Q: What does PET-OMat-S (machine-learned potential) give for BiAlScLiO6 (R3) (under uniaxial strain of +3% in the [1-100] direction)?
A: The volume is 11.5 Å³/atom.

Task: estimate the MACE-MPA-0 (machine-learned potential) result for Zn4AgInSc6 (I4/mmm).
Answer: volume 19.7 Å³/atom

Q: What does r2SCAN+SOC give for Ag3LiPd4Zr4 (Imm2)?
A: The density of states within about 0.4 eV of the Fermi level is 0.451 states/eV per atom.

Task: estimate the DFT (PBEsol) result for MnCrCaP2 (I-4m2) (biaxially strained by +3% in the (100) plane, cell otherwise fixed).
Answer: lowest optical phonon at the zone centre (negative if imaginary) 164.7 cm⁻¹

Task: estimate the SevenNet-0 (machine-learned potential) result for Li2TiF6 (lithium hexafluorotitanate) (P-31m).
Answer: volume 10.7 Å³/atom
In the lab, Li2TiF6 (P42/mnm) shows a volume of 10.64 Å³/atom (diffraction).

Task: estimate the DFT (PBEsol) result for Pt3RhB4 (C222) (remark: doubtful: it relaxed to a cell whose proportions differ from the given one's by over 8%).
Answer: computed band gap 0.00 eV

Q: What does PBEsol+DMFT give for CuRhHf4 (P4/mmm)?
A: The largest lasting moment of a d shell in the paramagnet is 0.072 μB, the largest instantaneous moment of a d shell is 1.223 μB and the mass enhancement of the quasiparticles is 1.030.

Q: What does DFT (r2SCAN) give for SnPbNa2Cl6 (R3) (ε = -3% along [0001], all other strain components zero) (remark: without LO-TO splitting)?
A: The top optical phonon is 231 cm-1.

Task: estimate the hybrid DFT (HSE06) result for B2 CoAl (Pm-3m).
Answer: density of states within about 0.4 eV of the Fermi level 0.261 states/eV per atom and highest zone-centre vibration of the computed cell 406.4 cm⁻¹

Q: What does LAK give for Ni2LaMgP2 (P-3m1) (-1.5% (11-20) biaxial strain)?
A: The density of states within about 0.2 eV of the Fermi level is 0.449 states/eV per atom.

Task: estimate the DFT (r2SCAN) result for ordered Mg0.25Cd0.25Zn0.5Te0.75S0.25 (Cm).
Answer: energy of formation -0.74 eV/atom

Q: What does vdW-DF-C09 give for TaVCSe2 (P3m1) (+1.5% (11-20) biaxial strain)?
A: The volume is 16.4 Å³/atom.

Task: estimate the hybrid DFT (HSE06) result for PtBa3O4 (I4/mmm).
Answer: lattice constant a 6.379 Å, lattice constant c 7.124 Å, density 7.688 g/cm³ and mean distance to the nearest neighbour 2.303 Å

Task: estimate the PET-OMat-S (machine-learned potential) result for InAsS4 (I-4).
Answer: bulk modulus 13 GPa

Task: estimate the hybrid DFT (HSE06) result for ordered PdNiGe0.5Si0.5 (P4mm).
Answer: density of states within about 0.2 eV of the Fermi level 0.124 states/eV per atom

Q: What does hybrid DFT (HSE06) give for Pt3Ir6ZrHf2 (C2/m)?
A: The density of states within about 0.4 eV of the Fermi level is 0.323 states/eV per atom.

Task: estimate the DFT (r2SCAN) result for AsNO (Cc) (at the lattice parameters of PNO) (remark: without LO-TO splitting).
Answer: top optical phonon 1009 cm-1

Q: What does DFT (r2SCAN) give for PdPtHf4 (P4/mmm)?
A: The phonon-limited resistivity at 300 K is 16.8 μΩ cm.

Task: estimate the PET-MAD-S 1.6 (machine-learned potential) result for Hg3BeTe4 (P-43m).
Answer: energy of formation -0.26 eV/atom

Task: estimate the optB88-vdW result for ordered Sn0.5Ge0.2Si0.3 (R3m) (remark: doubtful: it includes the strain energy of another functional's geometry).
Answer: energy of formation 0.18 eV/atom

Q: What does SevenNet-0 (machine-learned potential) give for ZrHf2TaN4 (P2/m)?
A: The volume is 11.6 Å³/atom.

Task: estimate the hybrid DFT (HSE06) result for Ca2Nb2O7 (calcium pyroniobate) (Cmc2_1).
Answer: computed smallest direct gap 4.775 eV

Q: What does PET-OMat-S (machine-learned potential) give for MgRuIn (Pmmm)?
A: The shear modulus (Hill average) is 40.15 GPa, the Young's modulus (Hill average) is 103.3 GPa, the Poisson's ratio (Hill average) is 0.287, the longitudinal speed of sound in a polycrystal is 4.603 km/s, the transverse speed of sound in a polycrystal is 2.516 km/s and the elastic Debye temperature is 303.0 K.

Q: What does DFT (r2SCAN) give for B3As2Sb (P-4m2)?
A: The energy of formation is 0.08 eV/atom.